Computed values

PdSi$_{2}$ (Fm-3m), using the PdAl$_{2}$ cell parameters / MVS / calculated band gap 0.00 eV
2H-tungsten(IV) selenide (P6$_{3}$/mmc), +3.6% shear deformation between [11-20] and [0001] / HSE06+D3(BJ) / calculated band gap 1.48 eV [expt.: unstrained WSe2 (layered bulk crystal, P63/mmc): band gap = 1.32 eV (scanning tunnelling spectroscopy)]
Zn$_{2}$Ga$_{2}$S$_{5}$ (P-3m1) / rVV10 / calculated band gap 0.59 eV
Lu$_{3}$TeS$_{2}$ (P-3m1), using the La$_{3}$TeS$_{2}$ cell parameters / HSE06 / calculated band gap 0.00 eV
Ge$_{4}$SnSSe$_{4}$ (R3m), uniaxially strained by +2.25% along [1-100], zero transverse strain / HSE06 / calculated band gap 0.59 eV
BaYZn$_{4}$ (Immm) / HSE06 (remark: doubtful: it relaxed to a cell whose proportions differ from the given one's by over 8%) / calculated band gap 0.00 eV
ZnAs2 (P-3m1) / HISS+SOC / calculated band gap 0.00 eV [expt.: ZnAs2 (P21/c): band gap = 0.92 eV]
MgCd$_{2}$BeS$_{4}$ (Pm) / HSE06 / calculated band gap 3.03 eV
L12 Pd3Sn (Pm-3m) / vdW-DF3-opt2 / calculated band gap 0.00 eV
SrPbTeO$_{6}$ (P312) / HSE06 / calculated band gap 3.36 eV
SbAsO$_{4}$ (I4$_{1}$md) / HSE06 / calculated band gap 2.21 eV
TlIn$_{3}$H$_{4}$Se$_{4}$ (P1), using the TlIn$_{3}$H$_{4}$S$_{4}$ cell parameters / HSE06+D3(BJ) / calculated band gap 2.51 eV
LaScPt$_{2}$Zn (I-4m2) / HISS / calculated band gap 0.00 eV
Mo$_{3}$S$_{5}$Te (Cm) / HSE12 / calculated band gap 1.47 eV
ordered Ta$_{0.5}$Nb$_{0.5}$Au (P4/mmm), using the TaNbPd$_{2}$ cell parameters / PBEsol / calculated band gap 0.00 eV
Ag4Sn (C2/m) / SCAN / calculated band gap 0.00 eV
laitakarite (Bi$_{4}$Se$_{2}$S), at a pressure of 1.5 GPa / HISS / calculated band gap 0.00 eV
ScLaZnIn (F-43m) / WC / calculated band gap 0.00 eV
lithium tetrathioantimonate (P-43m), (001)-plane biaxial strain: +1%, cell clamped out of plane / HSE06 / calculated band gap 2.30 eV
RbO2Cl (Cmcm), +3.6% shear strain between [001] and [100] / HSE06 / calculated band gap 4.29 eV
ordered In$_{0.5}$Ga$_{1.5}$Sb (P-3m1) / PBEsol / calculated band gap 0.00 eV
Fe2Pt (Cmmm), on the lattice of Fe2Co / HISS / calculated band gap 0.00 eV
Ca$_{4}$AsPO (I4mm) / HSE06 / calculated band gap 2.03 eV
ordered ScAl$_{0.5}$Ga$_{0.5}$ (P4/mmm) / HSE06 / calculated band gap 0.00 eV
Hf$_{2}$Zr$_{2}$O (P4/mmm) / HSE06 / calculated band gap 0.00 eV
BaAuO$_{4}$ (P-1) / DD-r2SCANH / calculated band gap 2.66 eV
MgCuO2 (Cmme), +1.5% uniaxial strain along [010] / HSE06 / calculated band gap 0.00 eV
CuGaBr$_{4}$ (C2) / r2SCANh / calculated band gap 3.10 eV
WSi (P4/nmm), +1% uniaxial deformation along [100] / LDA / calculated band gap 0.00 eV
TiW$_{5}$Si$_{4}$ (P4/mmm) / r2SCAN / calculated band gap 0.00 eV
Hf3B4 (Immm) / LDA / calculated band gap 0.00 eV
Nb2CuCS2 (P3m1) / HSE06 / calculated band gap 0.00 eV